{"formula": "iron pyrite (FeS₂)", "xc": "BLYP", "optical dielectric constant": 20.1, "measured": "electronic permittivity 21.32 (infrared reflectivity oscillator fit)"}
{"formula": "rock-salt SrSe", "sg": "Fm-3m", "xc": "r2SCAN0", "optical dielectric constant": 4.38, "measured": "electronic permittivity 4.33 (rock salt (B1))"}
{"formula": "KCl", "xc": "r²SCAN", "optical dielectric constant": 2.25, "measured": "electronic permittivity 2.13 (rock-salt, square of optical refractive index)"}
{"formula": "Be2(BO3)(OH)", "sg": "Pbca", "xc": "revPBE+D3", "optical dielectric constant": 2.66}
{"formula": "perovskite RbCoF₃", "case": "using the r²SCAN-D3 relaxed structure", "xc": "PBEsol+U", "remark": "on the structure from r²SCAN+D3", "optical dielectric constant": 2.69, "measured": "electronic permittivity 2.18 (infrared reflectivity fit)"}
{"formula": "monoclinic BaGa₂Ge₂O₈", "sg": "P2₁/c", "xc": "RPBE", "optical dielectric constant": 3.02}
{"formula": "chalcopyrite-type ZnSiP₂", "case": "using the r²SCAN-relaxed structure", "xc": "PBEsol", "remark": "on the structure from r²SCAN", "optical dielectric constant": 10.8, "measured": "electronic permittivity 9.26 (in the basal plane, 300 K, infrared reflectivity)"}
{"formula": "tetragonal Li₂TiGeO₅", "sg": "P4/nmm", "xc": "HSEsol", "optical dielectric constant": 3.33}